Computed values

Calculations on Pb substituting for In (site 2 of 3) in BiIn3Se6 in P21/m (1 in 12) with DFT-HSE06 (remark: doubtful: it includes the strain energy of another functional's geometry) yield a ΔE_sub of 1.14 eV. Calculations on Rb2K2Mg4BiSb3 in I4mm, no. 107 with DFT-r2SCAN yield an electron band mass of 0.15 mₑ. With PET-OMat-S (machine-learned potential), we obtain for ZrTiSi4 in P-1, no. 2 a formation enthalpy of -0.57 eV/atom. Calculations on the Be_Mg defect in MgO in Fm-3m, no. 225 (1 in 27) with RS-DDH yield a calculated maximum bandgap in the neighbourhood of the Fermi energy of 7.739 eV and a calculated highest occupied to lowest unoccupied eigenvalue gap of 7.739 eV. In experiments on undoped MgO (rock salt, Fm-3m), the band gap is 7.83 eV. With DFT-PBEsol, we obtain for Pb substituting for In (site 2 of 2) in Sc3In2AlN6 in Amm2 (12.5% Pb) a calculated maximum bandgap in the neighbourhood of the Fermi energy of 0.881 eV and a calculated highest occupied to lowest unoccupied eigenvalue gap of 0.000 eV. Calculations on the Cu_Rh defect in L12 TiRh3 (1 in 24) with DFT-HSE06 yield a ΔE_sub of 0.66 eV. Calculations on Hf2Zr2N3 in P-1, no. 2 with DFT-HSE06 yield an electronic DOS in a window of about ±0.4 eV centered on the Fermi energy of 0.313 states/eV per atom. With DFT-r2SCAN, we obtain for Co2Cu4AgAl in Pmm2, no. 25 a V/N of 12.5 Å^3/atom. With DFT-HSE06, we obtain for LiMgN in F-43m, no. 216 a unit-cell edge length a of 4.949 angstrom, a crystal density of 2.479 g/cm³, a mean nearest-neighbour distance of 2.143 angstrom and a closest atom–atom distance of 2.143 angstrom. When it is measured, a = 4.97 Å (filled zincblende). When LiMgN (antifluorite type) is measured, the density is 2.41 g/cm³. Calculations on Al5P2Sb3 in Imm2, no. 44 with DFT-r2SCAN yield a V/N of 25.5 Å^3/atom. Calculations on La substituting for Ba (12-fold site) in BaGe3 in I4/mmm (1 in 8) with MACE-MPA-0 (machine-learned potential) yield a ΔE_sub of -0.52 eV. Calculations on a free-standing 2D crystal of MnCoS2 in P-4m2, no. 115 (3 layers) with PBEsol+DMFT yield a max. long-lived d moment (PM state) of 0.789 μ_B, a largest instantaneous d-shell moment m_inst of 2.169 μ_B and an effective mass enhancement of 1.748.